LDA (VWN) run on CrTiN2 (P4/mmm, #123), keeping the CrZrN2 lattice finished: electronic density of states near the Fermi level (within about 0.2 eV) = 0.467 states/eV per atom, ⟨vF⟩ = 4.411 10⁵ m/s, spin polarization near the Fermi level = 8.31 %, maximum local spin moment = 2.563 μB
HSE06@PBE run on InGaTe2, 2D form finished: calculated Eg = 2.05 eV
LDA run on GeSb2Se4, 2D form, ε_biax = +1% in plane (remark: doubtful) finished: vacuum work function = 5.91 eV
GGA-PBE run on wurtzite LiF finished: lowest q = 0 optical phonon frequency ν_opt (minus sign if imaginary) = 143.5 cm^-1, mean high-frequency relative permittivity = 1.869, mean long-wavelength refractive index = 1.367, linear birefringence (e-ray index minus o-ray index) = 0.007; vs experimental value: LiF (Fm-3m): refractive index 1.3915 (at 589 nm); LiF (rock salt, Fm-3m): electronic permittivity 1.92
r2SCAN+D3(BJ) run on Bi2Te2Se, 2D form, ε_biax = +2.4% in plane finished: VBM depth below vacuum = 5.78 eV
r²SCAN run on CrTiCP (Pm, #6) finished: electronic density of states near the Fermi level (within about 0.4 eV) = 0.627 states/eV per atom
HSE06@PBE run on K4Li2AsP (Amm2, #38) finished: calculated Eg = 1.38 eV
GGA-PBEsol run on rock-salt CaS (Fm-3m) finished: melting temperature Tm = 2484 K; vs experimental value: melting point 2525 °C (cubic)
r²SCAN run on K2NaAsCl6 (Fm-3m, #225), under an applied pressure of 2 GPa finished: electron effective mass m* = 0.54 m_0
PET-OMat-S (machine-learned potential) run on beta-MgPd3 (Pm-3m, #221) finished: bulk modulus B = 127 GPa
GGA-PBEsol run on Ga8PAs6Sb (Pmm2), +1% biaxial strain in the (001) plane (remark: doubtful: the gap is so narrow that the bands may be inverted) finished: hole eff. mass (directional harmonic avg.) = 0.046 m_0
MACE-MPA-0+D3(BJ) (machine-learned potential) run on WMoSe4 (Pmmn, #59), uniaxially strained by -1% along [010] finished: lowest q = 0 optical phonon frequency ν_opt (minus sign if imaginary) = 22.42 cm^-1